Simulation summary

WC gives CrFe3 in Pm-3n (remark: doubtful) a calculated band gap Eg of 0.00 eV.
HSE06 hybrid DFT predicts that Y2InGa2As5 in I4mm has a calculated band gap Eg of 0.00 eV.
DFT (PBEsol) gives NbTa3N4 in Imm2 (+1% biaxial strain in the (010) plane) an average volume per atom of 10.8 Å^3/atom.
DFT (PBEsol) gives Co4N3 in I4/mmm an average volume per atom of 8.1 Å^3/atom.
MACE-MPA-0 (machine-learned potential) gives Zn3Cd3S2Se4 in Cm a lowest zone-centre optic mode frequency (negative when imaginary) of 37.47 cm-1.
DFT-LDA gives SnNiIrZr in R3m (+2.4% uniaxial strain along [11-20]) a D(E) averaged from about 0.2 eV below to about 0.2 eV above EF of 0.782 states/eV per atom and an avg. Fermi velocity vF of 3.001 10⁵ m/s.
r2SCAN meta-GGA predicts that Nb2Zr2B3 in C2/m has an average volume per atom of 15.2 Å^3/atom.
EAM (force field) predicts that Ni2CuPt12 in I4/m (remark: without LO-TO splitting) has an ω_max(Γ) of 194 cm-1.
DFT (PBEsol) gives CuRuCaSi2 in F222 (F222 order) an E_f of -0.57 eV atom⁻¹.
DFT (PBEsol) predicts that InTbS2 in R-3m has a magnetic moment of 1.50 μB/atom.
DFT (PBEsol) gives Cd3MgO4 in Pmmm (+3% biaxial strain in the (001) plane, other dimensions held) a D(E) averaged from about 0.2 eV below to about 0.2 eV above EF of 0.107 states/eV per atom and an average in-plane stress (tensile positive) of 8.480 GPa.
vdW-DF-cx gives cubic double perovskite lead scandium tantalate a calculated minimum direct band gap of 2.559 eV.
r2SCAN meta-GGA predicts that Sn4LaSr in P2/m has an E_f of -0.57 eV atom⁻¹.
r2SCAN meta-GGA gives MnNi7 in Cmmm a D(E) averaged from about 0.2 eV below to about 0.2 eV above EF of 0.816 states/eV per atom, a spin polarization ratio near the Fermi energy of -65.51 % and a largest atomic spin magnetic moment of 3.534 Bohr magnetons.
HSE06+D3(BJ) gives C10Br22 in P-1 (remark: doubtful: the cells may differ in a second way, such as a distortion that only some of them made, so their differences needn't come from the stated change; without LO-TO splitting) an ω_max(Γ) of 1608 cm-1.
HSE06+D3 predicts that O1-nickel dioxide has a lattice parameter a of 2.761 Å, a density of 4.978 g/cm³, a mean nearest-neighbor separation of 1.846 Å, a minimum first-shell coordination distance d_min of Ni of 1.846 Å and a largest Ni–ligand distance in the first coordination shell of 1.846 Å.
PBEsol+DMFT gives orthorhombic MnCoSi in Pnma (+3% biaxial strain in the (001) plane) a calculated band gap Eg of 0.00 eV.
r2SCAN meta-GGA predicts that Al2In3As2Sb3 in R3m (-3% biaxial strain in the (0001) plane, other dimensions held) has a mean nearest-neighbor separation of 2.611 Å, a minimum first-shell coordination distance d_min of Sb of 2.630 Å and a largest Sb–ligand distance in the first coordination shell of 2.763 Å.
PET-OMAD-S (machine-learned potential) gives Hg2Sn2SeTe3 in Cmmm an average volume per atom of 27.7 Å^3/atom.
rigid-ion Morse (force field) gives MnAl2SnO6 in R3 a bulk modulus B0 of 180 GPa.
DFT (PBEsol) gives YSc2Sb3 in I4/mmm an E_f of -1.03 eV atom⁻¹.
DFT (PBEsol) gives CdSiF6 in R-3 a G_Hill of 21.79 GPa, a VRH Young's modulus of 50.84 GPa, an elastic modulus C11 of 50.64 GPa, an elastic modulus C12 of -3.10 GPa and an elastic modulus C13 of 20.89 GPa.
DFT (PBEsol) gives HfCrRuAl in F-43m (spins tetrahedral) a largest atomic spin magnetic moment of 2.463 Bohr magnetons, a total energy with respect to the solution started from parallel spins of 167.5 meV per Cr atom and a D(E) averaged from about 0.4 eV below to about 0.4 eV above EF of 0.565 states/eV per atom.
HSE06 hybrid DFT gives perovskite rubidium calcium hydride (+0.8% biaxial strain in the (001) plane) a density of 2.267 g/cm³, a mean nearest-neighbor separation of 2.459 Å, a minimum first-shell coordination distance d_min of Rb of 3.211 Å, a largest Rb–ligand distance in the first coordination shell of 3.229 Å and a strain perpendicular to the (001) plane of -0.327 %.
r2SCAN meta-GGA predicts that AgCuBa2Sb2 in P-6m2 (-2% uniaxial strain along [11-20]) has an average volume per atom of 30.4 Å^3/atom.
r2SCAN meta-GGA predicts that Cu3Ag7 in C2/m has an average volume per atom of 15.6 Å^3/atom.
DFT (PBEsol) predicts that Sn8Si7C in R3m has an average volume per atom of 25.5 Å^3/atom.
SevenNet-0 (machine-learned potential) predicts that Nb6Ta2Ti in P-31m has a bulk modulus B0 of 159 GPa.
MACE-MPA-0 (machine-learned potential) gives Sn5Ge10Pb in P3m1 (remark: without LO-TO splitting) an ω_max(Γ) of 239 cm-1.
r2SCAN+rVV10 gives AlAu3Mn in P2_1/m a magnetic moment of 0.84 μB/atom.
When C18H10F3NO6S4 (P-1) at ambient pressure is measured, the volume is 11.74 Å³/atom (300 K, diffraction). HSE06+D3(BJ) predicts that C18H10F3NO6S4 in P-1 (at 2 GPa) (remark: doubtful: the cell isn't fully relaxed) has an average volume per atom of 10.4 Å^3/atom.
HSE06 hybrid DFT gives Nb2AuCuAg4Te8 in I-4m2 an average volume per atom of 32.3 Å^3/atom.